Calculated properties

compound & symmetry & system & theory & remark & result & experiment \\
\hline
rhombohedral VGe$_{2}$Sb & R3m, No. 160 & - & PET-OMAD-S (machine-learned potential) & - & formation enthalpy 0.15 eV per atom & - \\
tetragonal VTaC$_{2}$ & P4/mmm, No. 123 & - & SevenNet-0 (machine-learned potential) & - & elastic stiffness coefficient c$_{44}$ 73.76 GPa; Voigt-Reuss-Hill Poisson ratio ν$_{VRH}$ 0.354; isotropic aggregate V$_{P}$ 6.726 km/s; transverse sound velocity v$_{t}$ of the polycrystalline aggregate 3.195 km/s; elastic Debye temperature θ$_{D}$ 492.9 K & - \\
trigonal GaAlNAs(11-20) slab & P3m1, No. 156 & d$_{slab}$ = 7.1 Å & DFT-PBEsol & - & IP 4.93 eV & - \\
GaSb (gallium antimonide) & - & (100)-oriented film, approx. thickness 11 Å, As instead of the outermost Sb & rev-vdW-DF2 & - & work function φ 4.87 eV & - \\
alpha-PbO2-type tin dioxide(100) slab & Pbcn, No. 60 & d$_{slab}$ = 7.2 Å & DFT-PBE & - & γ$_{surf}$ 1.45 J/m² & - \\
hexagonal Mn3Ga & P63/mmc & - & DFT-PBEsol & not the ground state; doubtful: the run may have ended in a false, metastable or unconverged electronic or spin state & DOS within ~0.2 eV of E$_{F}$ 1.593 states/eV per atom; spin polarization ratio near the Fermi energy 60.32 %; largest atomic spin magnetic moment 1.111 μB & ordered moment 2.4 μB (D0_19, for Mn) \\
vacancy-ordered double perovskite cesium hexachloroplumbate(IV) & - & - & PW91 & - & calculated bandgap 1.39 eV & - \\
rhombohedral SnCdTe$_{2}$(11-20) slab & R-3m, No. 166 & d$_{slab}$ = 6.7 Å & DFT-PBE & - & DOS within ~0.2 eV of E$_{F}$ 0.337 states/eV per atom & - \\
tetragonal SnWO$_{4}$ (tin tungstate) & I4$_{1}$md, No. 109 & - & DFT-r2SCAN & - & formation enthalpy -1.80 eV per atom & SnWO4 (phase not stated): formation enthalpy -1163 kJ/mol (298 K) \\
rhombohedral Ga$_{5}$AlAs$_{6}$ & R3, No. 146 & neutral Ga-on-Al antisite defect, 48-atom simulation cell & DFT (LDA) & - & calculated E$_{LUMO}$ − E$_{HOMO}$ 0.139 eV & - \\
TaNbC & P3m1 & neutral Ta interstitial, 27-atom cell, from the pure elements & DFT-PBEsol & - & defect formation energy 7.89 eV & - \\
CsCl-type MgAu & - & - & DFT-r2SCAN & - & average volume per atom 17.4 A^3/atom & volume 17.48 Å³/atom (diffraction) \\
rhombohedral MgSnAs$_{2}$ & R3m, No. 160 & - & RPBE & - & calculated bandgap 0.00 eV & - \\
hexagonal La$_{2}$TiMoN$_{4}$ & P-6m2, No. 187 & - & DFT-r2SCAN & - & DOS within ~0.4 eV of E$_{F}$ 0.251 states/eV per atom & - \\
D024 TiPd3 & P63/mmc & - & DFT (LDA) & - & calculated bandgap 0.00 eV & - \\
NbWS2Se2 & P3m1 & neutral Se vacancy (next to 3 W), 24-atom cell, from the pure elements & MACE-MPA-0 (machine-learned potential) & doubtful: it includes the strain energy of another functional's geometry & defect formation energy 2.37 eV & - \\
orthorhombic LaCo$_{4}$Ni & Cmmm, No. 65 & - & DFT-PBEsol & doubtful: the cell and its end members may not have kept one structure & mixing enthalpy with respect to P6/mmm LaNi$_{5}$ and P6/mmm LaCo$_{5}$ -0.895 meV atom⁻¹ & - \\
rhombohedral ordered MgS$_{0.25}$Se$_{0.75}$(11-20) slab & R3m, No. 160 & d$_{slab}$ = 10.3 Å & DFT-HSE06 & - & calculated bandgap 3.88 eV & - \\
In2SeS & R3m & sheet, 2 layers & DFT (LDA) & doubtful & electron affinity 5.18 eV & - \\
hexagonal La$_{3}$VO$_{6}$ & P-62m, No. 189 & - & PET-OMat-S (machine-learned potential) & - & average volume per atom 20.4 A^3/atom & - \\
trigonal Rb$_{2}$SnF$_{6}$ (rubidium hexafluorostannate) & P-3m1, No. 164 & (10-10) surface, d$_{slab}$ = 10.7 Å & PW91 & - & electron affinity 2.42 eV & - \\
orthorhombic ordered Hf$_{0.5}$Zr$_{0.5}$O$_{2}$(010) slab & Pmmn, No. 59 & d$_{slab}$ = 7.2 Å & DFT-PBE & - & electron affinity 2.32 eV & - \\
trigonal TiPd$_{2}$Te$_{4}$Se$_{2}$ & P3m1, No. 156 & 2D form, 2 monolayers & PBE+D3(BJ) & doubtful & work function φ 5.34 eV & - \\
monoclinic GeSi$_{4}$C & Cm, No. 8 & N substituting for C, 1/6 substitution & DFT-PBE & - & substitutional energy -0.36 eV & - \\